Calculated properties

## Ag2AlGaS4 (I-4), 1 + 1 superlattice
WC results
calculated band gap: 1.39 eV

## Cu2GeSe3 (Cc)
HSE06 results
calculated band gap: 0.45 eV
observed: band gap 0.81 eV (300 K, optical absorption edge)

## AsInSZn (#160)
HSE06 results
calculated band gap: 0.92 eV

## Ag<sub>3</sub>Pt<sub>2</sub>Ti<sub>3</sub> (#166), superlattice period 2 + 2
r²SCAN results
calculated band gap: 0.00 eV

## Hg<sub>2</sub>Se<sub>2</sub>TeZn (#36)
r2SCANh results
calculated band gap: 0.61 eV

## tetragonal CoFeMn₄Ge₂ (P4̄m2), (1,1) superlattice
PBEsol results
remark: doubtful
calculated band gap: 0.00 eV

## Ga<sub>4</sub>NdSb<sub>2</sub>Y (#123), superlattice period 1 + 1
HSE06 results
calculated band gap: 0.00 eV

## TiAlB4 (P6/mmm), 2 + 2 superlattice
PBEsol+DMFT results
calculated band gap: 0.00 eV

## Ca<sub>2</sub>Cu<sub>3</sub>Ga (#166)
HSE06 results
calculated band gap: 0.00 eV

## ordered Mg<sub>0.5</sub>Cd<sub>0.5</sub>CoNiIn (#115), superlattice period 1 + 1
r²SCAN results
calculated band gap: 0.00 eV

## Al<sub>2</sub>InY (#123)
HSE06 results
calculated band gap: 0.00 eV

## VSe2H, sheet
PBEsol+DMFT results
calculated band gap: 1.34 eV

## AgC<sub>2</sub>Rb (#131)
evGW0@r2SCAN results
calculated band gap: 4.74 eV

## ordered Ba<sub>0.5</sub>Sr<sub>0.5</sub>Zn<sub>2</sub>Bi<sub>2</sub> (#123), superlattice period 1 + 1
PBEsol results
calculated band gap: 0.00 eV

## Ni<sub>2</sub>S<sub>6</sub>Te (#162)
PBEsol results
calculated band gap: 0.00 eV

## Co<sub>2</sub>CrRu (#119)
HSE06 results
calculated band gap: 0.00 eV

## AgCdCuS<sub>2</sub>Se<sub>2</sub>Sn (#5), superlattice period 1 + 1
HSE06 results
calculated band gap: 0.83 eV

## tetragonal S<sub>2</sub>Si (#122)
HSE06 results
calculated band gap: 4.30 eV

## 4H-S<sub>2</sub>Sn (#186)
PBEsol+D3 results
remark: doubtful: it relaxed to a cell whose proportions differ from the given one's by over 8%
calculated band gap: 0.73 eV
observed: band gap 2.22 eV (4-layer polytype, optical absorption)

## CrB-type GeY
vdW-DF-C09 results
calculated band gap: 0.00 eV
observed: band gap 0 eV (metallic, no gap)

## PbSeTeZn, ultrathin sheet, 180°-twisted bilayer, Se-on-Te stacking
HSE06+D3 results
calculated band gap: 1.55 eV

## AsGa<sub>2</sub>In<sub>2</sub>N<sub>3</sub> (#156)
r²SCAN results
calculated band gap: 0.00 eV

## Mg4Ag6InHg (P2/m), 1 + 1 superlattice
OFR2 results
calculated band gap: 0.00 eV

## BCuHg<sub>2</sub>Se<sub>4</sub> (#82)
mBEEF results
remark: doubtful: the gap is so narrow that the bands may be crossed or inverted
calculated band gap: 0.11 eV

## HfFeZn4 (F-43m)
HSE06 results
remark: doubtful: the gap is so narrow that the bands may be crossed or inverted
calculated band gap: 0.03 eV

## wurtzite MgS (P63mc)
r²SCAN results
calculated band gap: 4.16 eV

## BiCaNSr<sub>2</sub> (#123)
revPBE0 results
calculated band gap: 1.29 eV

## FI<sub>2</sub>La, ultrathin sheet
r²SCAN results
calculated band gap: 3.15 eV

## ReTe<sub>2</sub> (#194)
HSE06 results
calculated band gap: 0.00 eV

## AlNiRu<sub>2</sub> (#225)
r²SCAN results
calculated band gap: 0.00 eV

## BiSc (#194)
LAK results
calculated band gap: 0.00 eV

## ZrS2 (Fm-3m)
PBEsol results
calculated band gap: 0.00 eV
observed: ZrS2 (1T octahedral layered, P-3m1): band gap 1.68 eV